Computed values

Within PBE, IrCoCu2Al4 (Cmm2) (+2.25% uniaxial strain along [010], other dimensions held) is found to have an average DOS within approximately ±0.2 eV of the Fermi level of 0.092 states/eV per atom, a total energy per atom referenced to zero strain of 5.999 meV/atom and a uniaxial stress (tension positive) of 6.358 GPa.

Within LDA (VWN), In$_6$TeO$_{12}$ (R-3) is found to have a calculated band-gap energy of 1.10 eV.

Within PBEsol, NbHfN$_2$ (P4/mmm) is found to have an average DOS within approximately ±0.2 eV of the Fermi level of 0.420 states/eV per atom and a mean Fermi speed of 8.709 10⁵ m/s.

PtTi$_3$Si$_4$ (Pm) was studied in PBEsol, where its V/N equals 14.5 Å^3/atom.

Within MS2, TlSbO$_3$ (R-3) is found to have a m$_e$* of 0.71 m_e.

TiSiC$_2$ (P6$_3$mc) (-1.6% strain applied along the [0001] axis) was studied in PBEsol, where its cell length a equals 3.241 Å, its c equals 10.12 Å, its density ρ equals 3.606 g cm⁻³, its mean nearest-neighbor separation equals 1.910 Å, its shortest bond length from C to its first coordination sphere equals 1.871 Å and its maximum distance from C to its first-shell neighbors equals 2.098 Å.

In$_4$AsN$_3$ (P-43m) (uniaxial ε_[111] = +2.25%, ε$_⊥$ = 0) was studied in PBE, where its total energy per atom referenced to zero strain equals 4.130 meV/atom and its uniaxial stress (tension positive) equals 3.438 GPa.

4H-SiC (P6$_3$mc) (+1.6% (0001) biaxial strain) was studied in Tersoff (force field), where its V/N equals 10.4 Å^3/atom. In the lab, unstrained SiC (R3m) shows a volume of 10.36 Å³/atom (diffraction).

Within HSE06, a freestanding sheet of Y$_2$OSe$_2$ (in the unit cell of Bi$_2$OSe$_2$) is found to have a calculated direct gap E$_g$,dir of 1.335 eV.

Within r2SCAN, VTa (Cmmm) (remark: doubtful: it includes the strain energy of another functional's geometry) is found to have a formation enthalpy of 0.09 eV per atom.

Cd$_2$TeSe (Cm) (uniaxial ε_[010] = +3%, ε$_⊥$ = 0) was studied in bond-order (force field), where its total energy per atom referenced to zero strain equals 5.961 meV/atom and its uniaxial stress (tension positive) equals 2.016 GPa.

Ge2ZrTiO6 (P4mm) was studied in LDA (remark: without LO-TO splitting), where its ω$_{max}$(Γ) equals 899 cm-1.